Calculated properties

crystal; symmetry; case; theory; result; experiment
geikielite (MgTiO3); No. 148; ε_[11-20] = -1%, uniaxial; PET-OMat-S (machine-learned potential); "energy relative to the unstrained cell 0.797 meV/atom; uniaxial stress, positive in tension -2.379 GPa"; -
SnGe4Pb; No. 5; -; PBEsol; formation energy 0.17 eV per atom; -
Al3AsSb2; No. 44; -; r2SCAN; "lattice constant a 4.251 Å; lattice constant b 12.76 Å; lattice constant c 6.010 Å; density 4.069 g/cm³; mean distance to the nearest neighbour 2.538 Å"; -
α′-Ga2S3; No. 9; -; PBEsol; "lattice constant a 11.12 Å; lattice constant b 6.393 Å; lattice constant c 7.004 Å; density 3.667 g/cm³; mean distance to the nearest neighbour 2.249 Å; β of the conventional cell 121.0 °"; a = 11.121, b = 6.409, c = 7.012 Å (powder, synchrotron X-ray diffraction, on the paper's own axes), density = 3.65 g/cm³ (298 K)